Computed values

[LDA] Nb2O5 in Pmmn, (010) surface, 12.9 Å film: calculated bandgap = 1.23 eV [measured: bulk Nb2O5 (Pbam): band gap = 3.35 eV (powder, diffuse reflectance)]
[r2SCAN] Cd5S3Se2 in Cm: calculated bandgap = 1.26 eV
[PBE0] Ta2NbAsO10 in Amm2: calculated bandgap = 5.41 eV
[PBEsol] B19 WIr in Pmma: calculated bandgap = 0.00 eV
[SCAN] tetragonal CoAgCu in I4mm, no. 107: calculated bandgap = 0.00 eV
[HSE06] HfSiTe4 in Cmc21, (110) surface, 7.6 Å film: calculated bandgap = 0.89 eV
[HSE06] 3R-WS2 in R3m, sheet, 1 layer: calculated bandgap = 2.42 eV [measured: WS2 (R3m): optical gap = 2.0 eV (nanostructure, 1 layer, 295 K, photoluminescence)]
[LDA] NiPt, thin (110)-oriented layer, approx. thickness: 12 Å, orientation: {100} (parent cubic basis): calculated bandgap = 0.00 eV
[RPBE] hexagonal AuAg3 in P63/mmc, no. 194, (0001) facet, film thickness 4.7 Å: calculated bandgap = 0.00 eV
[mBJ] K2HgO2 in I4/mmm: calculated bandgap = 3.63 eV
[PBE] WMoGe2Si2 in Cm, (010) surface, 4.9 Å film: calculated bandgap = 0.00 eV
[LDA] rhombohedral In2Ga3As4Sb in R3m, no. 160, (11-20) facet, film thickness 6.3 Å: calculated bandgap = 0.34 eV
[PBE] zinc-blende Si0.5Ge0.5 in F-43m, no. 216: calculated bandgap = 0.61 eV [measured: Si0.5Ge0.5 (alloy, amorphous): optical gap = 1.43 eV (film, hydrogenated a-Si,Ge:H, about 50 at.% Ge, magnetron sputtered, Tauc plot)]
[PBE] Cu2InAlO4 in P-3m1, (10-10) surface, 5.4 Å film: calculated bandgap = 0.59 eV
[HSE06] GeSi4 in Cm: calculated bandgap = 1.18 eV [measured: Si0.8Ge0.2 (alloy, amorphous): optical gap = 1.62 eV (film, hydrogenated (a-Si1-xGex:H), glow discharge)]
[r2SCAN] alpha-molybdenum diboride, (11-20) facet, film thickness 6.0 Å: calculated bandgap = 0.00 eV [measured: bulk MoB2 (hexagonal, P6/mmm): band gap = 0 eV (metallic, no gap)]
[PBE] m-zirconia, (010) facet, film thickness 7.8 Å: calculated bandgap = 2.02 eV [measured: bulk ZrO2 (P21/c): band gap = 5.5 eV]
[PBEsol+D3(BJ)] LiCuCl2 in P3m1, (11-20) surface, 3.9 Å film: calculated bandgap = 2.27 eV
[PBE] monoclinic CoNiGeSi in P21, no. 4, (001) facet, film thickness 9.2 Å: calculated bandgap = 0.00 eV
[HSE06@PBE] reidite (zirconium silicate) in I41/a, no. 88, (001) facet, film thickness 5.2 Å: calculated bandgap = 6.29 eV [measured: bulk ZrSiO4 (I41/amd): band gap = 7.1 eV (estimate from synchrotron-excited luminescence spectra)]
[HSE06@PBE] rhombohedral bismuth selenide, 2D form, 1L nanosheet: calculated bandgap = 1.45 eV [measured: Bi2Se3 (tetradymite-type layered, R-3m): optical gap = 0.63 eV (few layers, film, 3 layers, optical absorption)]
[HSE06] 1T-SnSSe, 2D form, 1L nanosheet: calculated bandgap = 1.64 eV [measured: SnSSe (alloy, P-3m1): band gap = 1.59 eV (nanostructure, diffuse reflectance)]
[r2SCAN] tetragonal scheelite bismuth vanadate: calculated bandgap = 2.39 eV
[PBE+D3(BJ)] orthorhombic LaYO2I2 in Imma, no. 74: calculated bandgap = 3.52 eV
[HSE03] monoclinic AlIn3GaP5 in Pm, no. 6: calculated bandgap = 1.40 eV
[PBEsol] CGeSi4 in Imm2, (100) surface, 7.2 Å film: calculated bandgap = 0.00 eV
[PBE] orthorhombic VCoAg in Imm2, no. 44 (remark: doubtful): calculated bandgap = 0.00 eV
[HSE06@PBE] CuPt-ordered GaP0.5As0.5 in R3m, no. 160, (11-20) facet, film thickness 5.9 Å: calculated bandgap = 0.96 eV [measured: bulk GaP0.5As0.5 (alloy, F-43m): band gap = 2.0 eV (300 K)]
[LDA] rhombohedral CdCl2 (cadmium chloride) in R-3m, no. 166, 2D form, 2 monolayers: calculated bandgap = 3.45 eV [measured: bulk CdCl2 (R-3m): band gap = 6.4 eV (single crystal, near-normal-incidence reflectance)]
[PBEsol] monoclinic GaAl3PSb3 in Cm, no. 8, (010) facet, film thickness 4.2 Å: calculated bandgap = 1.45 eV
[HSE06@PBE] tetragonal Mg2CdZnO4 in P4mm, no. 99, (110) facet, film thickness 4.4 Å: calculated bandgap = 2.77 eV
[PBEsol] rhombohedral GeBi2Se2Te2 in R-3m, no. 166: calculated bandgap = 0.00 eV